When Sc2MnGe2 (#127) is calculated with r²SCAN, the unscreened Drude plasma frequency ħω_p is 2.88 eV, the lowest principal unscreened plasma frequency is 2.60 eV, the lowest volume plasmon energy Ep is 16.31 eV, the opaque-surface solar absorptance α_sol is 51 %, the visible light transmittance of a 10 nm film is 33 % and the width of the hyperbolic frequency range is 0.00 eV.
We ran r²SCAN on Hf2Co3Ga (#194) and found that its optical reflectivity R at 450 nm is 59 %, its optical reflectivity R at 550 nm is 56 %, its optical reflectivity R at 633 nm is 56 % and its optical reflectivity R at 650 nm is 57 %.
We ran r²SCAN on Cu5O4(AsO4)2 (#2) and found that its cell volume per atom is 12 Å³ per atom. Experiment gives it a volume of 11.95 Å³/atom (diffraction).
When CaHfAu4 (#123) is calculated with r²SCAN, the mean atoms-in-molecules (AIM) basin volume for Ca is 12.1 Å^3, the mean atoms-in-molecules (AIM) basin volume for Hf is 13.2 Å^3 and the mean atoms-in-molecules (AIM) basin volume for Au is 23.0 Å^3.
We ran r²SCAN on Rh2IrSn4 (#12) and found that its optical reflectivity R at 450 nm is 44 %, its optical reflectivity R at 550 nm is 49 %, its optical reflectivity R at 633 nm is 52 % and its optical reflectivity R at 650 nm is 52 %.
We ran r²SCAN on B2 YbZn (Pm-3m) and found that its plasma energy is 4.52 eV, its r.m.s. Fermi speed is 4.60 ×10⁵ m/s and its ρ·λ is 12.3 ×10⁻¹⁶ Ω m².
We ran r²SCAN+rVV10 on the 119Sn Mössbauer effect in NaSnBrCl2 (#11) and found that its tin isomer shift referenced to SnO2 or CaSnO3 is 4.00 mm/s, its tin quadrupole splitting Δ is 0.93 mm/s, its electric field gradient Vzz at Sn is -10.6 ×10²¹ V/m² and its Sn-site field-gradient asymmetry parameter is 0.59.
We ran r²SCAN+rVV10 on AuNb2S6 (#12) and found that its elastic modulus c44 is 28.6 GPa, its elastic modulus c55 is 16.6 GPa, its elastic modulus c66 is 9.7 GPa, its elastic modulus c15 is 5.2 GPa, its elastic modulus c25 is 2.3 GPa and its elastic modulus c35 is 18.1 GPa.
When Zr2ON2 (P1) is calculated with r²SCAN, the ⟨q_Bader⟩(Zr) is 2.46 e, the ⟨q_Bader⟩(O) is -1.41 e and the ⟨q_Bader⟩(N) is -1.75 e.
We ran r²SCAN+rVV10 on InTiTe2 (#164) and found that its magnetic moment is 0.2 Bohr magnetons per atom.
When Ca3Pb (#221) is calculated with r²SCAN, the elastic modulus c11 is 63.1 GPa, the elastic modulus c12 is 12.8 GPa and the elastic modulus c44 is 31.5 GPa.
We ran r²SCAN+U on Ni2Fe3Sn(PO4)6 (#146) and found that its ⟨q_Bader⟩(Ni) is 1.47 e, its ⟨q_Bader⟩(Fe) is 2.07 e, its ⟨q_Bader⟩(Sn) is 2.75 e, its ⟨q_Bader⟩(P) is 3.91 e and its ⟨q_Bader⟩(O) is -1.47 e.